Calculated properties

[MS-PBEl] rhombohedral Ti2NbCo6Ni3 in R3m, (11-20) in-plane biaxial strain of +1%: density of states within about 0.4 eV of the Fermi level = 0.880 states/eV per atom
[DFT-r2SCAN] trigonal Mg6Ni2Ag in P-3m1, in the Mg6Ir2Ag lattice: density of states within about 0.2 eV of the Fermi level = 0.444 states/eV per atom
[OFR2] trigonal Pb3Ag2Zn2P4 in P-3m1: density of states within about 0.4 eV of the Fermi level = 0.166 states/eV per atom
[DFT-r2SCAN] monoclinic Y3Sc3C2 in C2/m, C2/m-ordered, unlike-pair fraction 50%: density of states within about 0.2 eV of the Fermi level = 0.991 states/eV per atom, energy relative to the C2 order = -8.053 meV/atom
[DD-r²SCANH] orthorhombic CrFCl2 in Immm, (001)-plane biaxial strain: +2%, cell clamped out of plane: calculated band gap = 4.2 eV
[r²SCAN-L] TaVSi2As2 in P4mm, +3.6% biaxial strain in the (110) plane: density of states within about 0.2 eV of the Fermi level = 0.276 states/eV per atom
[mTASK] tetragonal carbon ditelluride in P42/mnm (remark: doubtful): hole mass (harmonic mean over directions) = 1.191 m_e
[DFT-HSE06] cubic trimanganese silicide in Pm-3n, in the Mo3Si lattice: net moment = 2.9 μB/atom
[DFT-PBEsol] Pb2BiNbO6 in C2/m: onset of strong absorption (10 per μm) = 2.656 eV, reflectance at 589 nm = 28.59 %, refractive index at 589 nm = 3.297, extinction coefficient at 589 nm = 0.043, refractive index at 193 nm = 2.040, extinction coefficient at 193 nm = 1.921
[PET-MAD-S 1.6 (machine-learned potential)] orthorhombic Hf4RhCu in Cmmm: energy of formation = -0.4 eV/atom
[DFT-r2SCAN] monoclinic Au8Zn2Al in C2/m, (100) in-plane biaxial strain of -1%: longest distance from Al to its first shell of neighbours = 3.253 Å, strain normal to the (100) plane = 1.590 %
[SCAN+rVV10] cubic ScIrCoGe in F-43m, external pressure of 20 GPa: net moment = 0.3 μB/atom
[DFT-r2SCAN] trigonal IrAgCu2Al4 in P3m1, uniaxially strained by +1.6% along [0001]: density of states within about 0.2 eV of the Fermi level = 0.221 states/eV per atom, energy relative to the unstrained cell = 2.782 meV/atom, uniaxial stress, positive in tension = 3.470 GPa
[DFT-r2SCAN] monoclinic Cr8Co6PdPt in P2/m, in the Ti8Co6PdPt lattice: bulk modulus = 89 GPa
[DFT-PBEsol] rhombohedral LiAg2PCl6 in R3: energy of formation = -0.8 eV/atom
[MACE-MPA-0 (machine-learned potential)] monoclinic Co3IrGe4 in C2/m: energy of formation = -0.2 eV/atom
[r²SCAN+D4] triclinic C28H12F4N4O2S2 in P-1, external pressure of 2 GPa (remark: doubtful): hole mass (harmonic mean over directions) = 1.101 m_e
[DFT-r2SCAN] YNiSb in F-43m, -0.8% biaxial strain in the (001) plane: hole mass (harmonic mean over directions) = 0.234 m_e, energy relative to the unstrained cell = 2.062 meV/atom, mean in-plane stress, positive in tension = -1.881 GPa
[r²SCAN+D3(BJ)] C4H6O2Te2 in P-1: lowest optical phonon at the zone centre (negative if imaginary) = 37.82 cm⁻¹
[optB88-vdW] trigonal In3Se2S in P3m1: hole mass (harmonic mean over directions) = 0.215 m_e
[DFT-r2SCAN] SrMgO4 in C2, +1% biaxial strain in the (100) plane: mean electron mass = 1.47 m_e
[GAM] monoclinic iron diselenide in C2/m: volume = 18 Å³/atom; vs measured: FeSe2 (Pnnm): volume 16.48 Å³/atom (50 K, diffraction)
[DFT-HSE06] orthorhombic Al5As3Se3 in Pmm2, external pressure of 1.5 GPa: calculated smallest direct gap = 2.040 eV, hole mass (harmonic mean over directions) = 0.904 m_e
[HSE06+D3(BJ)] triclinic C6H5ClN2 in P-1, external pressure of 6 GPa: calculated smallest direct gap = 3.257 eV